{"formula": "CsSnBr2Cl", "sg": "Pnma", "xc": "DFT-HSE06", "calculated band gap Eg [eV]": 3.55, "measured": "CsSnBr2Cl (alloy, Pm-3m): band gap 2.1 eV (diffuse reflectance)"}
{"formula": "Y2Ru2Al", "sg": "Immm", "case": "(100) surface", "xc": "RPBE", "remark": "on (100), nearest to Ru", "activation barrier Ea for dissociating gaseous N2 on the surface, calculated with the RPBE functional [eV]": 1.09, "RPBE energy barrier for N2 dissociation from the molecularly adsorbed state [eV]": 1.33, "RPBE energy of the N2 dissociation transition state relative to the gas-phase molecule and clean surface [eV]": 1.09, "dissociative chemisorption energy of N2 with fragments on neighbouring sites at the RPBE level [eV]": 0.41}
{"formula": "Eu2Cu4As5", "sg": "I4/mmm", "xc": "DFT-r2SCAN", "volume [Å3/atom]": 18.8}
{"formula": "Al2O3: the α-Al2O3(0001) surface with 2 Cl and 2 H added, structure f7db9f", "xc": "DFT-r2SCAN", "net change in energy since the start [eV]": 0.18}
{"formula": "Na2Tl2OBr2", "sg": "I4/mmm", "xc": "rev-vdW-DF2", "density [g/cc]": 5.59, "energy relative to competing phases [meV per atom]": 54}
{"formula": "Hf2Au(001) surface", "sg": "I4/mmm", "xc": "r²SCAN+rVV10", "surface energy σ [J m-2]": 1.90}
{"formula": "2e15 cm-3 doped 2H-SiC of thickness 7 µm", "xc": "VASP (mBJ)", "VBD [V]": 1070, "minimum hole energy for impact ionisation [eV]": 4.67}
{"formula": "Nb2TeSe2O13", "sg": "C2", "xc": "HSE06+D3", "volume [Å3/atom]": 14.1}
{"formula": "CuI co-doped with 10^15.1 cm⁻³ Li and 10^15 cm⁻³ Cd and grown at 100 °C with an anion share of 0.85", "xc": "HSE (33% exact exchange) with PBEsol spin-orbit and vibrational edge shifts", "acceptor level EA [eV]": 0.150}
{"formula": "GaN: GaN with 2 N and 2 H added, in charge state +2, structure bc6ea7", "xc": "DFT-r2SCAN", "net change in energy since the start [eV]": -4.11}
{"formula": "LuCuGe", "sg": "Pnma", "xc": "DFT-PBEsol", "density [g/cc]": 10.10, "DOS at EF [per eV per atom]": 0.26}
{"formula": "Ba3Cu2Au2", "sg": "Immm", "xc": "DFT-PBE", "density [g/cc]": 7.20, "energy relative to competing phases [meV per atom]": 20, "cohesion energy [eV/atom]": 3.12, "DOS at EF [per eV per atom]": 0.65}